DFT results

According to r2SCAN+U, layered CrLiO2 has a largest atomic magnetic moment of 2.41 μB, a spontaneous magnetization of 0.00 T and an E(lowest non-FM order) − E(FM) of -45 meV per magnetic atom. Experimentally, it has an ordered moment of 2.68 μB (for Cr, give or take 0.13). At the r2SCAN+U level, Ni6Mg4Ge2AsO16 [R-3m] (remark: the magnetic order is undecided) shows a largest atomic magnetic moment of 1.63 μB, a spontaneous magnetization of 0.45 T, an abs((N_↑ − N_↓)/(N_↑ + N_↓)) at EF of 87 % and an E(lowest non-FM order) − E(FM) of 0.0 meV per magnetic atom. At the r2SCAN+U level, MnScO3 [P63cm] shows a largest atomic magnetic moment of 3.24 μB, a spontaneous magnetization of 0.28 T and an E(lowest non-FM order) − E(FM) of -61 meV per magnetic atom. Measurements on it find an ordered moment of 4 μB (hexagonal, for Mn, 4.2 K, approximate). At the r²SCAN level, Nb3Ti [R-3m] (remark: the magnetic order is undecided) shows a largest atomic magnetic moment of 0.52 μB, a spontaneous magnetization of 0.00 T, an abs((N_↑ − N_↓)/(N_↑ + N_↓)) at EF of 0.00 % and an E(lowest non-FM order) − E(FM) of -2.6 meV per magnetic atom. According to r²SCAN, AlMoTi4 [P3m1] has a largest atomic magnetic moment of 1.24 μB, a spontaneous magnetization of 0.40 T, an abs((N_↑ − N_↓)/(N_↑ + N_↓)) at EF of 6 % and an E(lowest non-FM order) − E(FM) of 13 meV per magnetic atom. According to r²SCAN, infinite-layer NiLaO2 has a largest atomic magnetic moment of 0.97 μB, a spontaneous magnetization of 0.00 T, an abs((N_↑ − N_↓)/(N_↑ + N_↓)) at EF of 0.00 % and an E(lowest non-FM order) − E(FM) of -76 meV per magnetic atom. At the r²SCAN level, TiBi3O7 [C222_1] (remark: the magnetic order is undecided) shows a largest atomic magnetic moment of 0.08 μB, a spontaneous magnetization of 0.03 T, an abs((N_↑ − N_↓)/(N_↑ + N_↓)) at EF of 0.00 % and an E(lowest non-FM order) − E(FM) of 0.0 meV per magnetic atom. According to r²SCAN, C15 V2Zr [Fd-3m] (remark: the magnetic order is undecided) has a largest atomic magnetic moment of 1.19 μB, a spontaneous magnetization of 0.00 T, an abs((N_↑ − N_↓)/(N_↑ + N_↓)) at EF of 0.00 % and an E(lowest non-FM order) − E(FM) of -17 meV per magnetic atom. According to r2SCAN+U, CmVO4 [I41/a] has a largest atomic magnetic moment of 6.49 μB, a spontaneous magnetization of 0.00 T and an E(lowest non-FM order) − E(FM) of -7 meV per magnetic atom. At the revTPSS level, L12 Fe3Ni [Pm-3m] shows a largest atomic magnetic moment of 2.57 μB, a spontaneous magnetization of 2.17 T, an abs((N_↑ − N_↓)/(N_↑ + N_↓)) at EF of 56 % and an E(lowest non-FM order) − E(FM) of 14 meV per magnetic atom. At the r²SCAN level, CoCa2H6 [Fm-3m] shows a largest atomic magnetic moment of 0.52 μB, a spontaneous magnetization of 0.00 T, an abs((N_↑ − N_↓)/(N_↑ + N_↓)) at EF of 0.00 % and an E(lowest non-FM order) − E(FM) of -30 meV per magnetic atom. According to r²SCAN, ScSrGe [P4/nmm] (remark: the magnetic order is undecided) has a largest atomic magnetic moment of 0.47 μB, a spontaneous magnetization of 0.14 T, an abs((N_↑ − N_↓)/(N_↑ + N_↓)) at EF of 98 % and an E(lowest non-FM order) − E(FM) of 0.0 meV per magnetic atom. According to r2SCAN+U, AlFeF6 [R-3] has a largest atomic magnetic moment of 4.13 μB, a spontaneous magnetization of 0.00 T and an E(lowest non-FM order) − E(FM) of -2 meV per magnetic atom. According to r²SCAN, Fe2BaGe2 [I4/mmm] has a largest atomic magnetic moment of 2.77 μB, a spontaneous magnetization of 0.00 T, an abs((N_↑ − N_↓)/(N_↑ + N_↓)) at EF of 0.00 % and an E(lowest non-FM order) − E(FM) of -97 meV per magnetic atom. At the r²SCAN level, 1T-VLiS2 (remark: the magnetic order is undecided) shows a largest atomic magnetic moment of 1.62 μB and a spontaneous magnetization of 0.00 T. At the r²SCAN level, Mn4Fe3Ga2 [P-1] shows a largest atomic magnetic moment of 3.53 μB, a spontaneous magnetization of 0.00 T, an abs((N_↑ − N_↓)/(N_↑ + N_↓)) at EF of 0.00 % and an E(lowest non-FM order) − E(FM) of -6 meV per magnetic atom. According to r2SCAN+U, FeMn7NO17 [P1] has a largest atomic magnetic moment of 3.89 μB, a spontaneous magnetization of 0.00 T and an E(lowest non-FM order) − E(FM) of -27 meV per magnetic atom. At the r²SCAN level, AlFe5B2 [I4/mcm] shows a largest atomic magnetic moment of 2.56 μB, a spontaneous magnetization of 1.63 T, an abs((N_↑ − N_↓)/(N_↑ + N_↓)) at EF of 18 % and an E(lowest non-FM order) − E(FM) of 65 meV per magnetic atom. At the r²SCAN level, UAgS3 [R-3] shows a largest atomic magnetic moment of 1.23 μB, a spontaneous magnetization of 0.00 T and an E(lowest non-FM order) − E(FM) of -13 meV per magnetic atom. At the r²SCAN level, V2IrO6 [P4_2/mnm] shows a largest atomic magnetic moment of 0.61 μB, a spontaneous magnetization of 0.13 T, an abs((N_↑ − N_↓)/(N_↑ + N_↓)) at EF of 100 % and an E(lowest non-FM order) − E(FM) of 9 meV per magnetic atom. At the r²SCAN level, FeCoPt2 [P4/mmm] shows a largest atomic magnetic moment of 3.37 μB, a spontaneous magnetization of 1.27 T, an abs((N_↑ − N_↓)/(N_↑ + N_↓)) at EF of 34 % and an E(lowest non-FM order) − E(FM) of 22 meV per magnetic atom. At the r²SCAN level, BeCo4Ti2Si [I4_1/amd] shows a largest atomic magnetic moment of 1.03 μB, a spontaneous magnetization of 0.00 T, an abs((N_↑ − N_↓)/(N_↑ + N_↓)) at EF of 0.00 % and an E(lowest non-FM order) − E(FM) of -17 meV per magnetic atom. At the r²SCAN level, Be10Mn4LuSiAs9 [Cm] shows a largest atomic magnetic moment of 4.34 μB, a spontaneous magnetization of 0.00 T and an E(lowest non-FM order) − E(FM) of -46 meV per magnetic atom. At the r²SCAN level, Sc2Mn5S8 [I4/mmm] (remark: the magnetic order is undecided) shows a largest atomic magnetic moment of 4.28 μB, a spontaneous magnetization of 0.21 T and an E(lowest non-FM order) − E(FM) of -83 meV per magnetic atom. At the r²SCAN level, CrGaSe2 [R-3m] (remark: the magnetic order is undecided) shows a largest atomic magnetic moment of 3.11 μB, a spontaneous magnetization of 0.44 T, an abs((N_↑ − N_↓)/(N_↑ + N_↓)) at EF of 86 % and an E(lowest non-FM order) − E(FM) of 0.0 meV per magnetic atom. At the r2SCAN+U level, perovskite VCeO3 [Pnma] (remark: the magnetic order is undecided) shows a largest atomic magnetic moment of 1.47 μB, a spontaneous magnetization of 0.19 T and an E(lowest non-FM order) − E(FM) of -6 meV per magnetic atom. At the r2SCAN+U level, CuCmO2 [P6_3/mmc] shows a largest atomic magnetic moment of 6.40 μB, a spontaneous magnetization of 0.00 T and an E(lowest non-FM order) − E(FM) of -24 meV per magnetic atom. At the r2SCAN+U level, Fe2ZnO3 [F222] shows a largest atomic magnetic moment of 3.29 μB, a spontaneous magnetization of 0.00 T and an E(lowest non-FM order) − E(FM) of -122 meV per magnetic atom. According to r²SCAN, RuV2Si [F-43m] has a largest atomic magnetic moment of 1.79 μB, a spontaneous magnetization of 0.44 T, an abs((N_↑ − N_↓)/(N_↑ + N_↓)) at EF of 89 % and an E(lowest non-FM order) − E(FM) of 50 meV per magnetic atom. According to r²SCAN, RuScGdB6 [Pbam] (remark: the magnetic order is undecided) has a largest atomic magnetic moment of 6.96 μB, a spontaneous magnetization of 0.00 T, an abs((N_↑ − N_↓)/(N_↑ + N_↓)) at EF of 0.00 % and an E(lowest non-FM order) − E(FM) of -1 meV per magnetic atom. At the r²SCAN level, FeMn [Pm-3m] shows a largest atomic magnetic moment of 3.26 μB, a spontaneous magnetization of 0.00 T, an abs((N_↑ − N_↓)/(N_↑ + N_↓)) at EF of 0.00 % and an E(lowest non-FM order) − E(FM) of -123 meV per magnetic atom. At the r²SCAN level, Ni2V3SiO [Fd-3m] shows a largest atomic magnetic moment of 1.00 μB, a spontaneous magnetization of 0.00 T, an abs((N_↑ − N_↓)/(N_↑ + N_↓)) at EF of 0.00 % and an E(lowest non-FM order) − E(FM) of -55 meV per magnetic atom.